Computed values

Calculations on KSrBi2O6 in R3 with r²SCAN yield a ρ of 6.32 g/cm³, an energy relative to the most stable decomposition products of 63 meV atom⁻¹, a cohesive energy (E_coh) of 4.02 eV/atom and a DOS at the Fermi level of 0.28 per eV per atom.
As measured, CaWO4 (I41/a) has a density of 6.062 g/cm³ (293 K). Calculations on scheelite CaWO4 with r²SCAN yield a ρ of 6.14 g/cm³, an energy relative to the most stable decomposition products of -135 meV atom⁻¹ and a cohesive energy (E_coh) of 6.44 eV/atom.
With our DFT code (rVV10), we obtain for LAU-type SiO2 containing 0 sulfur bridges a bulk modulus B (isotropic strain) of 37.7 GPa, a static dielectric constant of 3.37 and an E_b(H2O) of 35.0 kJ/mol.
Calculations on Y2Tc (101) in I4/mcm with GGA-PBE yield a surface energy γ of 1.0 J/m².
Calculations on the (001) surface of CsRhSn4 in I4/mcm with GGA-PBE yield a surface energy γ of 0.2 J/m².
Calculations on CsIrSi (001) in P4/nmm with GGA-PBE yield a work function Φ of 1.6 eV.
Calculations on CsAcMo2O8 in I-4 with r²SCAN yield a ρ of 5.53 g/cm³, an energy relative to the most stable decomposition products of 41 meV atom⁻¹ and a cohesive energy (E_coh) of 5.77 eV/atom.
In the lab, Pb3O2I2 (Pnma) shows a volume of 28.44 Å³/atom (diffraction). Calculations on Pb3O2I2 in C2/m with r2SCAN+rVV10 yield a cell volume per atom of 28 A^3/atom.
With VASP (HSE06 on PBE+U geometries), we obtain for Ga18In18N36 (5 nm thick) with Sr-O defects a defect level above the VBM of 0.4000 eV and a nonradiative electron capture barrier of 0.283 eV.
Calculations on Cs2CaH4 in I4/mmm with HSE yield a calculated smallest valence-to-conduction band separation at the same k-point of 4.08 eV.
As measured, TiO2 (phase not stated) has a density of 4.2 g/cm³ (300 K). As measured, TiO2 (rutile, P42/mnm) has a cohesive energy of 6.5805 eV per atom (0 K). Calculations on TiO2 in P42/nmc with r2SCAN+rVV10 yield a ρ of 4.55 g/cm³, an energy relative to the most stable decomposition products of 109 meV atom⁻¹ and a cohesive energy (E_coh) of 6.81 eV/atom.
Calculations on AlSb–GaSb alloy (4% GaSb) doped with Si to 10^19.5 cm⁻³, grown at 450 °C, anion share 0.5 and a hydrogen partial pressure of 10^−3 bar, with a post-growth anneal at 350 °C with VASP (PBEsol) yield a log10 hole carrier concentration (cm-3) of 19.40, a thermal ionisation energy of the acceptor of 0.0278 eV, a compensating charge density (log10 of the value in cm⁻³) of 18.52 and a supersaturation Δμ of 0.290 eV.
As measured, FeRh (Pm-3m) has a saturation moment per atom of 1.85 μB (CsCl-type, polycrystal, 52.0 at.% Rh; high-temperature ferromagnetic phase, extrapolated to 0 K, magnetization). With r²SCAN, we obtain for B2 FeRh a magnetic moment of 2.2 Bohr magnetons per atom.
With r²SCAN, we obtain for Zr3Mn3BAs2 in P-62m a formation energy of -0.8 eV/atom.
Calculations on Pa2NiIn4Te2 in I4/mmm with r²SCAN yield a formation energy of -0.5 eV/atom.
With r²SCAN, we obtain for α-CdSO4 a r2SCAN-calculated ε_inf of 2.99.